First-principles data

| Crystal | Space group | Theory | Remark | Result | measured |
|---|---|---|---|---|---|
| YAu2 | I4/mmm | r²SCAN+rVV10 | - | cohesive energy 4.90 eV per atom | - |
| C14 TiCr2 | P63/mmc | GGA-PBEsol | - | shear modulus (isotropic average) 75.9 GPa; Young's modulus of a randomly oriented polycrystal 204 GPa; effective isotropic Poisson ratio 0.341; stiffness matrix element C11 338 GPa; stiffness matrix element C12 152 GPa; stiffness matrix element C13 159 GPa | - |
| cubic K2Hg(CN)4 | Fd-3m | revPBE | - | K0 12 GPa | - |
| β-NaBH4 | P42/nmc | optB88-vdW | - | shear modulus (isotropic average) 11.7 GPa; Young's modulus of a randomly oriented polycrystal 29.9 GPa; effective isotropic Poisson ratio 0.275 | - |
| Ti2InC | P63/mmc | BEEF-vdW | - | stiffness matrix element C33 241 GPa; stiffness matrix element C44 85.2 GPa; stiffness matrix element C66 108 GPa | - |
| monoclinic KBaB5O9 | P21/c | BEEF-vdW | - | atomic volume 13.0 Å³/atom | volume = 12.29 Å³/atom (296 K, diffraction) |
| orthorhombic LaAu | Pnma | GGA-PBEsol | - | unit-cell parameter a 7.512 Å; lattice constant b 4.798 Å; unit-cell parameter c 5.881 Å | a = 7.605 Å (single crystal, 295 K, single-crystal X-ray diffraction, on the paper's own axes) |
| antifluorite Na2Se | - | vdW-DF2 | - | unit-cell parameter a 6.887 Å | a = 6.823 Å (antifluorite) |
| perovskite NaMgF3 | Pnma | r²SCAN+rVV10 | - | cohesive energy 4.67 eV per atom | - |
| L12 YbIn3 | - | r²SCANh | - | Debye temperature 219 K | - |
| B1 RbCl | - | r²SCANh | - | shear modulus (isotropic average) 8.39 GPa; Young's modulus of a randomly oriented polycrystal 21.6 GPa; effective isotropic Poisson ratio 0.285; stiffness matrix element C11 40.2 GPa; stiffness matrix element C12 5.0 GPa; stiffness matrix element C13 5.0 GPa | shear modulus = 7.5 GPa (cubic, 293 K, polycrystalline average calculated from single-crystal elastic data), Young's modulus = 21 GPa (cubic, polycrystal, 293 K), Poisson's ratio = 0.29 (cubic, polycrystal, 293 K), C11 = 36.34 GPa (NaCl structure, single crystal, 298 K, adiabatic, ultrasonic), C12 = 6.47 GPa (295 K) |
| Zn2MoO4(TeO3) | P21 | rev-vdW-DF2 | - | unit-cell parameter a 5.182 Å; lattice constant b 8.473 Å; unit-cell parameter c 7.280 Å; interaxial angle β 99.69 degrees | - |
| Tl2Te | C2/c | OFR2 | - | unit-cell parameter a 15.756 Å; lattice constant b 8.966 Å; unit-cell parameter c 31.232 Å; interaxial angle β 100.10 degrees | - |
| cubic SiB6 | - | vdW-DF-cx | - | atomic volume 10.1 Å³/atom | volume = 10.06 Å³/atom (diffraction) |
| Mn2Mo3O8 | P63mc | r²SCAN | - | atomic volume 11.4 Å³/atom | volume = 11.50 Å³/atom (diffraction) |
| cubic LiCu3TiS4 | P-43m | HSEsol | - | unit-cell parameter a 5.451 Å | a = 5.506 Å (single crystal, 293 K, single-crystal X-ray diffraction) |
| tetragonal FeGa3 | P42/mnm | BLYP | - | unit-cell parameter a 6.370 Å; unit-cell parameter c 6.761 Å | a = 6.263, c = 6.556 Å (tP16) |
| coloradoite (HgTe) | - | MS2 | - | K0 43 GPa | bulk modulus = 47.5 GPa (zincblende, low-temperature limit) |
| xenotime HoPO4 | - | HSEsol | - | K0 165 GPa | bulk modulus = 152 GPa (zircon, single crystal, 300 K, high-pressure single-crystal XRD) |
| zinc-blende CdS | F-43m | SCAN | - | P-wave velocity 4.22 km/s; transverse sound speed cT 1.92 km/s; Debye temperature 217 K | CdS (P63mc): transverse speed of sound = 1.79 km/s; CdS (hexagonal, P63mc): Debye temperature = 215 K; CdS (hexagonal, point group 6mm, P63mc): longitudinal speed of sound = 4500 m/s (single crystal, extensional mode) |
| triclinic Ag2Mo2O7 | - | HSEsol | - | ΔHf -1.45 eV per atom | - |
| Fe2TiO4 | Imma | BLYP | - | unit-cell parameter a 5.955 Å; lattice constant b 6.076 Å; unit-cell parameter c 8.663 Å | - |
| cubic Gd3Ga5O12 | Ia-3d | DFT-LDA | in its own antiferromagnetic order | magnetic moment 0.00 μ_B/atom | - |
| D024 HfPd3 | - | revTPSS | - | atomic volume 15.5 Å³/atom | volume = 15.57 Å³/atom (diffraction) |